TaSiC₂ [R3m], uniaxial strain ε = -2.4% along [11̄00] / r2SCAN meta-GGA / calculated energy gap 0.0 eV
Nb4C3 [R-3m] / GGA-PBEsol / calculated energy gap 0.0 eV
alpha-MgSO₄ / LAK / calculated energy gap 6.7 eV
molybdenum tantalum arsenide MoTaAs₃ [C2/m], uniaxial strain ε = +0.5% along [100] / GGA-PBE / calculated energy gap 0.0 eV
β-Zn2V2O7 [C2/m], +3% biaxial strain in the (010) plane / mBJ / calculated energy gap 2.7 eV
LaBiAl2O6 [I-42m] / PBE0 / calculated energy gap 4.4 eV
tetragonal BaTiO3 [P4mm] / HSE06 hybrid DFT / calculated energy gap 3.2 eV; vs measured: band gap = 3.2 eV (tetragonal)
LiTaO3 [R-3c] / HSE06@PBE (remark: doubtful: the step to a band edge, which was taken from another method's bands, may not hold here) / calculated energy gap 5.2 eV; vs measured: LiTaO3 (R3c): band gap = 4.7 eV
B2 AgGd [Pm-3m] / r2SCAN meta-GGA / calculated energy gap 0.0 eV
barium lead titanium oxide BaPbTi₂O₆ [P4/mmm], under 10 GPa / GGA-PBE / calculated energy gap 1.9 eV
indium gallium aluminum oxide In₂GaAlO₆ [P6̄m2] / mBJ / calculated energy gap 3.6 eV
manganese telluride MnTe₂ [Fd3̄m] / HSE06 hybrid DFT / calculated energy gap 0.0 eV
NaGe [Fd-3m] / GGA-PBE / calculated energy gap 0.0 eV
B1 MgSe / GW (G0W0 from PBEsol) / calculated energy gap 3.0 eV; vs measured: MgSe (zinc blende, F-43m): band gap = 4.05 eV (300 K)
indium gallium aluminum phosphide In₂GaAlP₄ [R3m] / GW (G0W0 from PBE) / calculated energy gap 1.6 eV; vs measured: Al0.25Ga0.25In0.5P (alloy, F-43m): band gap = 2.25 eV (disordered alloy, at direct-indirect crossover composition)
barium selenide BaSe [P6₃/mmc], 0.5 GPa, relaxed from P63/mmc / HSEsol / calculated energy gap 2.4 eV; vs measured: BaSe (Fm-3m) at ambient pressure: band gap = 3.58 eV